Simulation summary

| compound | space group | case | theory | remark | result | observed |
|---|---|---|---|---|---|---|
| In₆PAs₅ | R3, rhombohedral | neutral Oᵢ, supercell of 24 atoms | r2SCANh | - | calculated maximum gap around the Fermi energy 0.824 eV; calculated HOMO-LUMO gap 0.824 eV | - |
| Cu₃K₂CsSb₂ | R3̄m, rhombohedral | neutral K(Cs), supercell of 32 atoms | HSE | - | calculated maximum gap around the Fermi energy 1.388 eV; calculated HOMO-LUMO gap 1.388 eV | - |
| Cu₂Te₂O₅Cl₂ | P4̄, tetragonal | S(Cl), 12.5% S doping | HSE | not the ground state | calculated maximum gap around the Fermi energy 1.538 eV; calculated HOMO-LUMO gap 1.538 eV; total spin moment per cell 7 μB; max. atomic spin moment ms 0.713 μB | - |
| MgNa₃HP₂O₈ | P1̄, triclinic | - | r²SCAN | - | calculated maximum gap around the Fermi energy 5.837 eV; calculated HOMO-LUMO gap 5.837 eV | - |
| NbSe2IBr | P-1 | - | GW (G0W0@r2SCAN) | - | calculated maximum gap around the Fermi energy 1.864 eV; calculated HOMO-LUMO gap 1.864 eV | - |
| ordered AlP₀.₂As₀.₄Sb₀.₄ | R3m, rhombohedral | - | EV93 | - | calculated maximum gap around the Fermi energy 0.996 eV; calculated HOMO-LUMO gap 0.996 eV | - |
| Zn₃S₂Te | Cc, monoclinic | - | r2SCANh | - | calculated maximum gap around the Fermi energy 2.657 eV; calculated HOMO-LUMO gap 2.657 eV | - |
| WMoS2Se2 | Pmm2 | - | sX-LDA | - | calculated maximum gap around the Fermi energy 0.956 eV; calculated HOMO-LUMO gap 0.956 eV | WMoS2Se2 (alloy, P63/mmc): optical gap 1.74 eV (nanostructure, UV-Vis absorbance) |
| hexagonal GaTe | P6₃/mmc, hexagonal | S(Te), 1 out of 16 | HSE06+D3(BJ) | - | calculated maximum gap around the Fermi energy 0.853 eV; calculated HOMO-LUMO gap 0.853 eV | GaTe (P63/mmc): smallest direct gap 1.45 eV (film, optical transmission) |
| ordered Mg₀.₃₇₅Zn₀.₆₂₅S₀.₆₂₅Se₀.₃₇₅ | P3m1, trigonal | - | HSE | - | calculated maximum gap around the Fermi energy 2.588 eV; calculated HOMO-LUMO gap 2.588 eV | - |
| YAcNa₂Se₄ | P2/m, monoclinic | neutral V(Ac), supercell of 32 atoms | HSE | - | calculated maximum gap around the Fermi energy 2.105 eV; calculated HOMO-LUMO gap 0.000 eV; total spin moment per cell 3 μB; max. atomic spin moment ms 0.353 μB | - |
| ordered In₀.₅Al₀.₅S | Pnma, orthorhombic | neutral V(S) (3-fold site), supercell of 32 atoms | B3LYP | - | calculated maximum gap around the Fermi energy 1.428 eV; calculated HOMO-LUMO gap 1.428 eV | - |